Calculated properties

Formula & Space group & Case & Theory & Remark & Result & observed \\
\hline
cubic SiSn & #216 & - & AM05 & without LO-TO splitting & highest Γ-point phonon frequency 343 cm-1 & - \\
RuB2-type OsB$_{2}$ & - & at 12 GPa & DFT (r2SCAN) & - & atomic volume 9 Å^3/atom & OsB2 (Pmmn) at ambient pressure: volume = 9.18 Å³/atom (diffraction) \\
tetragonal Ba$_{3}$Zr$_{2}$SnO$_{9}$ & #123 & at 3 GPa & DFT (PBEsol) & - & calculated electronic band gap 2.9 eV & - \\
monoclinic TiNbAl$_{6}$ & #12 & - & DFT (LDA) & - & length of lattice vector a 9.334 Å; unit cell dimension b 3.786 Å; c-axis lattice parameter 7.579 Å; crystallographic density D$_{x}$ 4.109 g/cm³; ⟨d$_{NN}$⟩ 2.673 Å; angle between the a and c axes of the conventional cell 114.0 ° & - \\
monoclinic TiMoS$_{3}$ & #11 & - & MACE-MPA-0 (machine-learned potential) & - & atomic volume 17 Å^3/atom & - \\
cubic HgSO$_{4}$ & #216 & at 6 GPa & DFT (PBE) & - & calculated electronic band gap 2.3 eV & HgSO4 (Pmn21) at ambient pressure: band gap = 4.13 eV (298 K, UV-Vis-NIR transmittance) \\
monoclinic Sn$_{2}$SO$_{5}$ & #12 & on the lattice of Pb2SO5 & SCAN & - & m$_{e}$* 0.60 m₀ & - \\
NiAs-type AlP & - & - & DFT (r2SCAN) & - & calculated electronic band gap 0.0 eV & AlP (sphalerite, F-43m): band gap = 2.5 eV (298 K) \\
perovskite KNiF$_{3}$ & #221 & - & DFT (PBEsol) & doubtful & lowest q = 0 optical phonon frequency ν$_{opt}$ (minus sign if imaginary) 140.1 cm-1 & - \\
hexagonal CoBi & #194 & - & PET-OMat-S (machine-learned potential) & - & lowest q = 0 optical phonon frequency ν$_{opt}$ (minus sign if imaginary) 99.63 cm-1 & - \\
trigonal Sc$_{2}$AlN$_{3}$ & #164 & +2% uniaxial strain along [1-100] & DFT (PBEsol) & - & calculated electronic band gap 0.3 eV & - \\
cubic Cs$_{3}$Sb & - & -1.2% uniaxial strain along [110] & GLLB-SC & doubtful & hole effective mass (harmonic mean over directions) 0.999 m₀ & - \\
In6AlP5As2 & R3m & -1.5% biaxial strain in the (0001) plane & DFT (PBEsol) & - & relative change in the (0001) interplanar spacing 0.928 % & - \\
trigonal GaAl$_{2}$As$_{3}$ & #156 & - & GW (G₀W₀@PBE) & - & calculated electronic band gap 1.7 eV & - \\
cubic CdNiO$_{2}$ & #227 & - & DFT (PBE) & doubtful & average DOS within approximately ±0.4 eV of the Fermi level 0.177 states/eV per atom; spin polarisation near the Fermi level -36.77 % & - \\
CeAu4Si2 (cerium gold silicide) & No. 65 & (100) plane strained biaxially by +3% & DFT (PBE) & - & length of lattice vector a 4.246 Å; unit cell dimension b 14.38 Å; c-axis lattice parameter 4.501 Å; crystallographic density D$_{x}$ 11.89 g/cm³; ⟨d$_{NN}$⟩ 2.601 Å; shortest Si–X distance (X in the first shell) 2.378 Å & - \\